{"formula": "Rh₂ZnSn₄", "sg": "R-3m, rhombohedral", "xc": "r2SCAN+D3(BJ)-ATM", "D(E) averaged from about 0.2 eV below to about 0.2 eV above EF [states/eV per atom]": 0.379}
{"formula": "L10 NiFe", "sg": "P4/mmm, tetragonal", "xc": "LDA", "D(E) averaged from about 0.2 eV below to about 0.2 eV above EF [states/eV per atom]": 0.619, "average vF [10⁵ m/s]": 4.855, "spin polarization ratio near the Fermi energy [%]": -46.48, "highest spin magnetic moment among all atomic sites [μB]": 2.697, "experimental value": "NiFe (alloy, Fm-3m): ordered moment 2.6 μB (for Fe, neutron diffuse scattering)"}
{"formula": "ScNbSi", "sg": "P4/nmm, tetragonal", "case": "(100) slab, 5.8 Å film", "xc": "MVS", "remark": "doubtful", "D(E) averaged from about 0.2 eV below to about 0.2 eV above EF [states/eV per atom]": 1.074}
{"formula": "SnAu", "sg": "Pm-3m, cubic", "case": "(110) slab, 7.4 Å film", "xc": "PBEsol+D3(BJ)", "D(E) averaged from about 0.2 eV below to about 0.2 eV above EF [states/eV per atom]": 0.450}
{"formula": "La₅AgZn₄", "case": "thin film exposing the (110) face, about 8 Å thick, with Li for the outermost Ag", "xc": "HSE06", "D(E) averaged from about 0.2 eV below to about 0.2 eV above EF [states/eV per atom]": 0.699}
{"formula": "W₂Ga₂Al₇", "sg": "C2/m, monoclinic", "case": "(010) slab, 12.2 Å film", "xc": "r2SCAN", "D(E) averaged from about 0.2 eV below to about 0.2 eV above EF [states/eV per atom]": 0.472}
{"formula": "hcp nickel", "xc": "r2SCAN", "D(E) averaged from about 0.2 eV below to about 0.2 eV above EF [states/eV per atom]": 1.631, "average vF [10⁵ m/s]": 2.413, "spin polarization ratio near the Fermi energy [%]": -82.41, "highest spin magnetic moment among all atomic sites [μB]": 0.747, "experimental value": "Ni (fcc, Fm-3m): ordered moment 0.6 μB (for Ni, 0 K, neutron diffraction)"}
{"formula": "MgLaPt", "sg": "P4/nmm", "case": "(100) surface, 10.5 Å film", "xc": "HSE06", "D(E) averaged from about 0.2 eV below to about 0.2 eV above EF [states/eV per atom]": 0.473}
{"formula": "Au₂Cu", "sg": "I4/mmm, tetragonal", "case": "(001) slab, 22.9 Å film", "xc": "PBEsol", "remark": "doubtful", "D(E) averaged from about 0.2 eV below to about 0.2 eV above EF [states/eV per atom]": 0.265}
{"formula": "Pt₃Zn₂", "sg": "R-3m, rhombohedral", "case": "(10-11) slab, 9.7 Å film", "xc": "r2SCAN+SOC", "D(E) averaged from about 0.2 eV below to about 0.2 eV above EF [states/eV per atom]": 0.531}
{"formula": "CrMn₂Ni", "sg": "Fm-3m, cubic", "case": "(110) slab, 8.0 Å film", "xc": "rMS-RPBEl", "remark": "doubtful", "D(E) averaged from about 0.2 eV below to about 0.2 eV above EF [states/eV per atom]": 0.622, "spin polarization ratio near the Fermi energy [%]": 0.73, "highest spin magnetic moment among all atomic sites [μB]": 3.583}
{"formula": "ScAu2Zn2Ga", "sg": "P-3m1", "xc": "r2SCAN+SOC", "D(E) averaged from about 0.2 eV below to about 0.2 eV above EF [states/eV per atom]": 0.338}
{"formula": "MnPd4", "sg": "I4/m", "xc": "PBEsol+SOC", "remark": "not the ground state", "D(E) averaged from about 0.2 eV below to about 0.2 eV above EF [states/eV per atom]": 1.106, "highest spin magnetic moment among all atomic sites [μB]": 3.882, "highest atom-resolved orbital moment mL in absolute value [μB]": 0.015}
{"formula": "La₂PdCuGe₂", "sg": "P-6m2, hexagonal", "xc": "PBEsol", "D(E) averaged from about 0.2 eV below to about 0.2 eV above EF [states/eV per atom]": 0.647, "shear modulus (VRH average) [GPa]": 36.37, "E_Hill [GPa]": 95.92, "elastic tensor component C11 [GPa]": 157.6, "elastic tensor component C12 [GPa]": 84.87, "elastic tensor component C13 [GPa]": 60.56}
{"formula": "BaCaZnIn", "sg": "F-43m", "case": "(110) surface, 11.1 Å film", "xc": "BEEF-vdW", "remark": "doubtful", "D(E) averaged from about 0.2 eV below to about 0.2 eV above EF [states/eV per atom]": 0.803}
{"formula": "Ti₆Sn₂O", "sg": "P-3m1, trigonal", "case": "(0001) slab, 4.7 Å film", "xc": "r2SCAN", "D(E) averaged from about 0.2 eV below to about 0.2 eV above EF [states/eV per atom]": 1.124}
{"formula": "Fe5Rh", "sg": "C2/m", "xc": "MGGAC", "D(E) averaged from about 0.2 eV below to about 0.2 eV above EF [states/eV per atom]": 0.519, "spin polarization ratio near the Fermi energy [%]": -56.24, "highest spin magnetic moment among all atomic sites [μB]": 2.953}
{"formula": "YPd₂Si", "sg": "P6₃/mmc, hexagonal", "case": "(11-20) slab, 10.6 Å film", "xc": "r2SCAN+D3(BJ)-ATM", "D(E) averaged from about 0.2 eV below to about 0.2 eV above EF [states/eV per atom]": 0.544}
{"formula": "MnCo", "sg": "Pmma, orthorhombic", "xc": "v2-sregTM", "D(E) averaged from about 0.2 eV below to about 0.2 eV above EF [states/eV per atom]": 0.890, "average vF [10⁵ m/s]": 2.968}
{"formula": "Ti₂NAs", "sg": "R3m, rhombohedral", "case": "(11-20) slab, 6.3 Å film", "xc": "r2SCAN+D3(BJ)", "D(E) averaged from about 0.2 eV below to about 0.2 eV above EF [states/eV per atom]": 0.533}
{"formula": "HfNb3C2N2", "sg": "Cm", "case": "(010) surface, 4.6 Å film", "xc": "r2SCAN+SOC", "D(E) averaged from about 0.2 eV below to about 0.2 eV above EF [states/eV per atom]": 0.656}
{"formula": "CrMo₃C₂N₂", "sg": "P3m1, trigonal", "case": "(11-20) slab, 7.0 Å film", "xc": "r2SCAN+rVV10", "remark": "doubtful", "D(E) averaged from about 0.2 eV below to about 0.2 eV above EF [states/eV per atom]": 0.476, "spin polarization ratio near the Fermi energy [%]": 1.40, "highest spin magnetic moment among all atomic sites [μB]": 1.998}
{"formula": "Ag₄Cu₅", "case": "thin film exposing the (001) face, about 12 Å thick ({531} on the underlying cubic axes), with Rh for the outermost Ag", "xc": "PBEsol", "D(E) averaged from about 0.2 eV below to about 0.2 eV above EF [states/eV per atom]": 0.512}
{"formula": "CoIn2", "sg": "Fddd", "case": "(010) surface, 9.4 Å film", "xc": "HSE06", "D(E) averaged from about 0.2 eV below to about 0.2 eV above EF [states/eV per atom]": 0.275, "spin polarization ratio near the Fermi energy [%]": 20.40, "highest spin magnetic moment among all atomic sites [μB]": 1.720}